Formula	Space group	System	Theory	Remark	Result	measured
InAlP2 (indium aluminum phosphide)	I-42d	-3% (001) biaxial strain	HISS+SOC	-	computed smallest direct gap 2.716 eV; energy relative to the unstrained cell 17.03 meV/atom; mean in-plane stress, positive in tension -4.156 GPa	Al0.5In0.5P (alloy, F-43m): smallest direct gap = 2.61 eV (film, 6e+17 carriers per cm³, p-type cladding layer in laser structure, photoreflectance)
InGa6As4Sb3	Cm	-	HSE06	-	computed smallest direct gap 0.407 eV	-
SnNb2O6	C2/c	-1.5% biaxial strain in the (001) plane	DD-PBE0	-	computed smallest direct gap 2.726 eV	-
Cs2PtF4Cl2	I4/mmm	-	DD-RSH-CAM	-	computed smallest direct gap 6.076 eV	-
HfAs2O6F2	P-3m1	-	DD-RSH-CAM	-	computed smallest direct gap 8.768 eV	-
MgSiO3	R32	pressurized to 6 GPa	GW (G₀W₀@r²SCAN)	-	computed smallest direct gap 8.878 eV	MgSiO3 (enstatite, Pbca) at ambient pressure: band gap = 8.8 eV (300 K, normal-incidence specular reflectance)
rutile-type ZrO2	P42/mnm	-	HSE06	-	computed smallest direct gap 5.277 eV	ZrO2 (monoclinic, P21/c): smallest direct gap = 5.3 eV (electron energy loss spectroscopy)
zinc-blende CdSe	F-43m	+2.4% biaxial strain in the (110) plane, other dimensions held	AM05	-	computed smallest direct gap 0.370 eV	unstrained CdSe (zincblende, F-43m): band gap = 1.7 eV (300 K)
CdHgZn2S4 (cadmium mercury zinc sulfide)	I-4	constrained to the CdHgZn2Se4 lattice	HSE06	-	computed smallest direct gap 1.631 eV	-
tetragonal SiS2	I-42d	+0.8% biaxial strain in the (001) plane	PBE0-1/3	-	computed smallest direct gap 5.710 eV; energy relative to the unstrained cell 0.143 meV/atom; mean in-plane stress, positive in tension 0.230 GPa	-
Nb-Ru-In compound NbRu2In	Fm-3m	-	HISS	doubtful	computed smallest direct gap 1.034 eV	-
Ga2BP3	Cmc21	-1.5% [010] uniaxial strain	LDA	-	computed smallest direct gap 1.388 eV	-
Sr2BN2Br	R-3m	-	r2SCAN	-	computed smallest direct gap 3.300 eV	-
Bi2ScAlO6 (bismuth scandium aluminum oxide)	R3	+0.75% (0001) biaxial strain	HSE06	-	computed smallest direct gap 4.171 eV	-
GaBrI2	P-1	pressurized to 4 GPa	HSE06+D3	-	computed smallest direct gap 2.699 eV	-
ZnSnP2 (zinc tin phosphide)	P-4m2	+0.8% (001) biaxial strain	HSE06	-	computed smallest direct gap 1.357 eV	unstrained ZnSnP2 (I-42d): band gap = 1.66 eV (298 K, direct)